crystal  space group  case  method  average volume per atom [Å³ per atom]  measured
MnAl6 intermetallic  Cmcm  -  r²SCAN  15  -
SrIn2AsP  P-3m1  -  PBE  28  -
Li7V2O2Br9  C2/m  -  r2SCAN+U+rVV10  19  -
Cs2GeI2Br4  P4/mmm  -  HSEsol  37  -
zirconium beryllium boride Zr2BeB3  P-6m2  -  r²SCAN  11  -
Na3Sb7  P63mc  no spin  r²SCAN  41  -
TaNCl2  Imm2  -  PBE  25  -
niobium vanadium iodide NbVI6  P-31m  -  r2SCAN+rVV10  36  -
H3BOF4  R3  -  PBE  14  H3BOF4 (P-1): volume 9.84 Å³/atom (diffraction)
RaCdSiTe4  P2  -  HSE06+D3  36  -
Ba2AcBiO6  Fm-3m  -  r2SCANh  18  -
CdNiCrO4  Imma  -  r²SCAN  11  -
potassium copper nickel selenide KCuNiSe2  I-4m2  -  r²SCAN  21  -
Ba2PI  R-3m  -  PBE  41  -
manganese mercury boride Mn3HgB  Pm-3m  -  r²SCAN  14  -
Sr2ErRuO6  P21/c  -  PBE  14  volume 13.54 Å³/atom (diffraction)